Simulation summary

Q: What does PET-OMat-S (machine-learned potential) give for RuNi7Si8 (Cm)?
A: The ΔHf is -0.49 eV/atom.

Q: What does PBEsol+DMFT give for Ta2NbGe3C6 (P3m1)?
A: The largest screened d-shell local moment in the paramagnetic phase is 0.090 μB, the largest instantaneous d-electron local moment is 1.606 μB and the quasiparticle mass enhancement 1/Z is 1.025.

Q: What does PBEsol give for Ca2Co3Cd (R-3m)?
A: The C11 is 145.4 GPa, the C12 is 73.66 GPa, the C13 is 50.39 GPa, the C33 is 127.3 GPa, the C44 is 29.55 GPa and the VRH Poisson's ratio is 0.320.

Q: What does r2SCAN give for monoclinic MnNi10 (C2/m) (+3.6% [010] uniaxial strain, lateral dimensions fixed)?
A: The total magnetic moment per atom is 0.95 Bohr magnetons per atom.

Q: What does vdW-DF-cx give for cubic Cr6InP (Pm-3)?
A: The ΔHf is 0.08 eV/atom.

Task: estimate the HSE06 result for antifluorite K2ReCl6 (uniaxial strain ε = +1.5% along [001]) (remark: not the ground state).
Answer: computed Eg 2.80 eV

Task: estimate the r2SCAN result for FeB2 (Pmmn).
Answer: mass density 5.657 g/cm^3, ⟨dNN⟩ 1.876 Å, cell length a 2.767 Å, b 4.392 Å, lattice constant c 3.742 Å and average Fe-site bond length (8 nearest neighbors) 2.060 Å

Task: estimate the PBEsol result for hexagonal ScBr3 (P63/m).
Answer: volume 32.7 Å³ per atom

Q: What does rVV10 give for tetragonal CS2 (P42/mnm) (at a pressure of 0.5 GPa)?
A: The volume is 24.4 Å³ per atom.

Q: What does PBEsol give for monoclinic SbGa3S4Te2 (Cm)?
A: The directional harmonic mean hole mass ⟨1/mh*⟩⁻¹ is 0.568 m0.

Q: What does MACE-MPA-0 (machine-learned potential) give for orthorhombic Ba4ZnAg2Al (Pmm2) (Pmm2 atomic arrangement with 0% mixed pairs)?
A: The total energy with respect to the Pmm2 configuration with 50% unlike-atom pairs is -3.620 meV atom⁻¹.

Q: What does HSE06 give for chalcopyrite CuGaS2 (-2.4% (110) biaxial strain)?
A: The volume is 18.3 Å³ per atom.
When unstrained CuGaS2 (I-42d) is measured, the volume is 18.75 Å³/atom (diffraction).